DFT results

MnFeNi6 (P4/mmm) was studied in PET-OMat-S (machine-learned potential), where its formation energy from the elements equals -0.11 eV atom⁻¹. InAlNSb (Cm) was studied in PET-MAD-S 1.6 (machine-learned potential) (remark: doubtful: it relaxed to a cell whose proportions differ from the given one's by over 8%), where its atomic volume equals 19.4 Å3/atom. HfMo3N4 (P2/m) (shear strain of +6.75% between the [001] and [010] directions) was studied in r2SCAN, where its mean nearest-neighbour (NN) spacing equals 2.139 Å, its shortest Mo–X distance (X in the first shell) equals 2.134 Å and its distance from molybdenum to the furthest atom in its first coordination sphere equals 2.283 Å. Within PBEsol, WTiO4 (Cmmm) ((010) biaxial strain, ε = -1%) is found to have a total DOS at the Fermi energy of 0.606 states/eV per atom. Within r2SCAN, La2SSe2 (P-6m2) (+2.4% biaxial strain in the (10-10) plane, other dimensions held) is found to have a strain-induced change in total energy of 12.79 meV/atom and a half-trace of the in-plane stress tensor (compression negative) of 2.377 GPa. Within MACE-MPA-0 (machine-learned potential), cubic SrF2 ((110) biaxial strain, ε = +1.6%) is found to have an atomic volume of 17.3 Å3/atom. When unstrained SrF2 (Fm-3m) is measured, the volume is 16.26 Å³/atom (diffraction). Within SevenNet-l3i5+D3(BJ) (machine-learned potential), Al4As3Sb (Cm) is found to have a lowest Γ-point phonon frequency excluding acoustic modes (imaginary reported as negative) of 62.82 cm⁻¹. Sb2AlAs3 (P3m1) was studied in PBE+D3(BJ) (remark: doubtful: it relaxed to a cell whose proportions differ from the given one's by over 8%), where its formation energy from the elements equals 0.08 eV atom⁻¹. Na2FBr (Pmmn) ((100) biaxial strain, ε = -2.4%) was studied in PBE, where its distance from sodium to the furthest atom in its first coordination sphere equals 2.486 Å and its ε_zz (z normal to the (100) plane) equals 1.192 %. Within PBE+D3(BJ), B4N3P (P-6m2) (remark: doubtful: the gap is so narrow that the bands may be inverted) is found to have an electron effective mass m* of 0.06 m_0. Within PBEsol, RbCl (Pm-3m) (+3.6% uniaxial strain along [110]) is found to have a mass density of 3.358 g/cm³, a mean nearest-neighbour (NN) spacing of 3.329 Å, a shortest Cl–X distance (X in the first shell) of 3.329 Å, a distance from chlorine to the furthest atom in its first coordination sphere of 3.447 Å and a mean transverse normal strain of -0.882 %. In the lab, unstrained RbCl (phase not stated) shows a density of 2800 kg/m³, or 2.8 g/cm³ (cubic). MgZnO2 (P3m1) was studied in PBE0@PBE, where its calculated E_gap equals 4.88 eV. Experiment gives Mg0.5Zn0.5O (alloy) a band gap of 4.5 eV (film). Pd2Te2SeS (P3m1) (P3m1 ordering, 25% unlike pairs) was studied in PET-OMat-S (machine-learned potential) (remark: doubtful: it includes the strain energy of another functional's geometry), where its formation energy from the elements equals -0.24 eV atom⁻¹. Within PBE, Al2AsSb (R3m) (+2.4% biaxial strain in the (10-10) plane, other dimensions held) is found to have a mean nearest-neighbour (NN) spacing of 2.577 Å, a shortest Sb–X distance (X in the first shell) of 2.663 Å and a distance from antimony to the furthest atom in its first coordination sphere of 2.747 Å. A 2D form of HfSn3S8 was studied in PBEsol, where its cell length a equals 7.277 Å, its mean nearest-neighbour (NN) spacing equals 2.555 Å, its thickness d from the bottommost to the topmost atom equals 2.951 Å, its shortest Hf–X distance (X in the first shell) equals 2.553 Å and its distance from hafnium to the furthest atom in its first coordination sphere equals 2.553 Å. IrSe2 (P-3m1) (+1.2% biaxial strain in the (0001) plane) was studied in rev-vdW-DF2, where its total DOS at the Fermi energy equals 0.662 states/eV per atom, its ⟨v_F⟩ equals 3.964 10⁵ m/s, its strain-induced change in total energy equals 3.530 meV/atom and its half-trace of the in-plane stress tensor (compression negative) equals 2.305 GPa.